First-principles data

Compound & Space group & Case & Functional & Remark & Total magnetic moment per atom [μ_B/atom] & measured \\
\hline
Mn$_{6}$TeSe$_{5}$ & R32 & - & r2SCAN & - & 0.00 & - \\
RbCr4F13 & I-4 & - & r2SCAN & - & 0.67 & - \\
Heusler Ni$_{2}$MnSn & Fm$\bar{3}$m & (111)-plane biaxial strain: -0.8% & PBEsol & - & 0.97 & unstrained Ni2MnSn (Fm-3m): saturation moment per atom = 1.012 μB (saturation magnetisation) \\
intermetallic IrCo & R$\bar{3}$m & - & PBEsol & - & 0.00 & - \\
strontium barium rhodium oxide SrBaRhO$_{4}$ & I4mm & - & PBE & doubtful & 0.13 & - \\
Fe2Co3Ni3 & P4mm & +1% uniaxial strain along [001] & PBEsol & - & 1.49 & - \\
vanadium iron iodide VFeI$_{6}$ & - & 2D form & PBEsol & doubtful & 0.38 & - \\
cadmium manganese zinc telluride CdMn$_{2}$ZnTe$_{4}$ & R3m & - & PW91 & - & 1.25 & - \\